Simulation summary

- NaVO2 (C2/m): r²SCAN+U magnitude of the V quadrupole coupling constant 8.05 MHz, highest pure quadrupole resonance frequency of vanadium 1.57 MHz, EFG tensor eigenvalue Vzz for O -0.72 ×10²¹ V/m², asymmetry parameter of the electric field gradient at O 0.23, magnitude of the O quadrupole coupling constant 0.448 MHz, highest pure quadrupole resonance frequency of oxygen 0.133 MHz
- KYMgSe3 (No. 63): r²SCAN+rVV10 density of states effective mass for electrons 0.73 mₑ, conduction band effective density of states Nc at 300 K 1.6e+19 cm^-3, energy separation to the next conduction band 0.23 eV, mh 1.6 mₑ, m*_DOS,h 4.0 mₑ, Nv at 300 K 2e+20 cm^-3
- Sc4Ni3 (C2/m): r2SCAN E_f -0.33 eV atom⁻¹
- Fe3IBr7 (No. 1): r²SCAN+U+rVV10 shifted to the HSE06 gap refractive index in the long-wavelength limit 2.34, ε∞ 5.46, RI at 589 nm 2.88, birefringence in the long-wavelength limit 0.121, refractive-index anisotropy at 589 nm 0.374, E_onset (direct absorption, α = 1/μm) 1.83 eV
- Y8NiAu2 (No. 12): r2SCAN first-neighbor distance r(Y–Au) 2.86 angstrom, first-neighbor distance r(Y–Ni) 2.90 angstrom
- Zr3Fe8Sn (R3m): r2SCAN plasma frequency ωp 1.92 eV, √⟨v_F²⟩ 2.52 ×10⁵ m/s, ρ0λ product 36.7 ×10⁻¹⁶ Ω m², lowest free-carrier plasma energy 1.91 eV, largest principal value of ωp 1.95 eV, product of bulk resistivity and mean free path (ρ0λ) along the optimal axis 35.6 ×10⁻¹⁶ Ω m²
- Tl4Cu3F10 (I4/mmm): r²SCAN+U magnitude of ms(Cu) with SOC 0.80 μB
- Na4Pu3MoN8 (Cm): r2SCAN EFG tensor eigenvalue Vzz for Mo 13.8 ×10²¹ V/m², asymmetry parameter of the electric field gradient at Mo 0.07, magnitude of the Mo quadrupole coupling constant 7.35 MHz, highest pure quadrupole resonance frequency of molybdenum 2.20 MHz
- Sn2SbSe (No. 123): r²SCAN+rVV10 absorptive part of the interband relative permittivity at 0.5 eV 27, absorptive part of the interband relative permittivity at 0.75 eV 33, absorptive part of the interband relative permittivity at 1 eV 43, absorptive part of the interband relative permittivity at 1.25 eV 53, absorptive part of the interband relative permittivity at 1.5 eV 58, absorptive part of the interband relative permittivity at 2 eV 29
- Ca2Au2Ga (No. 12): r2SCAN computed band gap 0.00 eV
- Li2PbSnSeS3 (No. 8): r2SCAN CBM effective mass 0.55 mₑ
- CsPuCl6 (No. 12): r²SCAN+rVV10 shifted to the HSE06 gap computed absorption onset relative to the band gap 0.24 eV, E_onset (direct absorption, α = 10/μm) 2.91 eV, α at 589 nm (direct transitions only) 0.00 per μm, photovoltaic efficiency limit of a 0.5 μm film from direct optical transitions 13.0 %
- Bi2ZnSnO6 (No. 14): r2SCAN E_f -1.47 eV atom⁻¹
- TlAgNpS3 (Cmcm): r2SCAN Np 5f electron count per atom (filled states) 4.0, centre of gravity of the occupied Np 5f states with respect to the top of the valence band -0.85 eV, S 3p electron count per atom (filled states) 4.6, centre of gravity of the occupied S 3p states with respect to the top of the valence band -2.39 eV
- As2S3 (No. 62): HSE06 computed smallest direct band-gap energy Eg,dir 1.91 eV, computed energy gap including spin-orbit interaction 1.79 eV [experimental value: As2S3 (monoclinic alpha (orpiment), P21/c): band gap 2.7 eV (optical absorption); As2S3 (phase not stated): smallest direct gap 2.9 eV (single crystal, 10 K, strong direct-transition edge, optical absorption)]
- Cs3DyY2Se6 (No. 12): r²SCAN+rVV10 volume per atom 31.9 Å³ per atom
- Na4Tb3PuS8 (No. 166): r2SCAN E_f -2.09 eV atom⁻¹
- C34H28CoN4O10 (P-1): r²SCAN+rVV10 intralayer hole effective mass 13 mₑ, m*_DOS,h 8.6 mₑ, Nv at 300 K 6.3e+20 cm^-3, VB1–VB2 splitting in the spin channel of the VBM 0.05 eV, energy separation between the spin-up and spin-down valence-band maxima 0.25 eV
- NiBi3Te (No. 11): r²SCAN+rVV10 mean atoms-in-molecules (AIM) basin volume for Ni 13.7 Å³, mean atoms-in-molecules (AIM) basin volume for Bi 29.1 Å³, mean atoms-in-molecules (AIM) basin volume for Te 39.5 Å³
- Zr2Mn2Si2C (No. 12): r2SCAN Zr 4d electron count per atom (filled states) 3.1, normalized first moment of the occupied Zr 4d projected density of states about EF -2.71 eV, Mn 3d electron count per atom (filled states) 5.9, normalized first moment of the occupied Mn 3d projected density of states about EF -2.35 eV, Si 3p electron count per atom (filled states) 3.0, normalized first moment of the occupied Si 3p projected density of states about EF -3.66 eV
- SrY(BO3)2 (No. 148): r2SCAN (remark: metallic, and in good metals electrons carry most of the heat) Pugh ratio (K/G) 2.69, vl 6.08 km/s, speed of sound (transverse waves) 3.03 km/s, vm 3.40 km/s, θD 428 K, amorphous limit of the lattice thermal conductivity 1.2 W m⁻¹ K⁻¹
- Ag2ZnO2 (P43212): r2SCAN dE_g/dP 16.2 meV/GPa, computed band-gap deformation potential dE_g/d ln V -1.65 eV, computed aV (lowest direct gap) -1.65 eV, bulk modulus of elasticity 102 GPa
- YScAgAu (P4mm): r2SCAN EFG tensor eigenvalue Vzz for Ag -0.86 ×10²¹ V/m², asymmetry parameter of the electric field gradient at Ag 0.00
- La3Mg4In4 (Immm): r2SCAN mean atoms-in-molecules (AIM) basin volume for La 27.0 Å³, mean atoms-in-molecules (AIM) basin volume for Mg 9.1 Å³, mean atoms-in-molecules (AIM) basin volume for In 46.0 Å³
- Sc2CoNi (P4/mmm): r2SCAN magnitude of the Co quadrupole coupling constant 10.1 MHz, highest pure quadrupole resonance frequency of cobalt 2.16 MHz, EFG tensor eigenvalue Vzz for Ni -0.29 ×10²¹ V/m², asymmetry parameter of the electric field gradient at Ni 0.00, magnitude of the Ni quadrupole coupling constant 1.12 MHz, highest pure quadrupole resonance frequency of nickel 0.561 MHz
- LiPbWF8 (No. 82): r²SCAN+U first-neighbor distance r(Li–F) 1.89 angstrom, first-neighbor distance r(W–F) 1.98 angstrom, first-neighbor distance r(Pb–F) 2.48 angstrom
- Sr2Mo3As3 (P-6m2): r2SCAN reflectivity (450 nm) 44 %, reflectivity (550 nm) 44 %, reflectivity (633 nm) 44 %, reflectivity (650 nm) 45 %
- Ca2LaPt2 (No. 11): r2SCAN plasma frequency ωp 2.67 eV, √⟨v_F²⟩ 3.99 ×10⁵ m/s, ρ0λ product 29.3 ×10⁻¹⁶ Ω m², lowest free-carrier plasma energy 2.34 eV, largest principal value of ωp 2.99 eV, product of bulk resistivity and mean free path (ρ0λ) along the optimal axis 24.2 ×10⁻¹⁶ Ω m²
- Co(H2PO4)2·2H2O (No. 14): r²SCAN+U+rVV10 B0 53 GPa
- Na4OsH6 (No. 167): r²SCAN shifted to the HSE06 gap E_onset (direct absorption, α = 1/μm) 3.72 eV, computed absorption onset relative to the band gap 0.40 eV, E_onset (direct absorption, α = 10/μm) 3.99 eV, α at 589 nm (direct transitions only) 0.00 per μm, photovoltaic efficiency limit of a 0.5 μm film from direct optical transitions 0.6 %
- K2MnSnI6 (No. 148): r²SCAN+U+rVV10 magnitude of the Mn quadrupole coupling constant 2.53 MHz, highest pure quadrupole resonance frequency of manganese 0.758 MHz, EFG tensor eigenvalue Vzz for Sn 1.14 ×10²¹ V/m², asymmetry parameter of the electric field gradient at Sn 0.11, EFG tensor eigenvalue Vzz for I 32.1 ×10²¹ V/m², asymmetry parameter of the electric field gradient at I 0.15
- Nb14MoIr (No. 123): r2SCAN electronic density of states at the Fermi level N(EF) 0.95 per eV per atom